{"compound": "CoPd2NiGe4", "space_group": "Pm, No. 6", "system": "+2% biaxial strain in the (001) plane, other dimensions held", "method": "r2SCAN+rVV10", "computed bandgap [eV]": 0.00}
{"compound": "HgSe (mercury selenide)", "space_group": "P3221, No. 154", "method": "PET-MAD-S 1.6 (machine-learned potential)", "V/N [Å^3/atom]": 28.0, "experiment": "HgSe (F-43m): volume 28.07 Å³/atom (diffraction)"}
{"compound": "Fe2CoNi", "space_group": "P4mm", "system": "+1.5% uniaxial strain along [110]", "method": "GGA-PBEsol", "V/N [Å^3/atom]": 11.0}
{"compound": "ordered Ba0.5Sr0.5TiO3", "space_group": "Amm2, No. 38", "system": "-2.4% biaxial strain in the (001) plane", "method": "GGA-PBEsol", "V/N [Å^3/atom]": 11.8}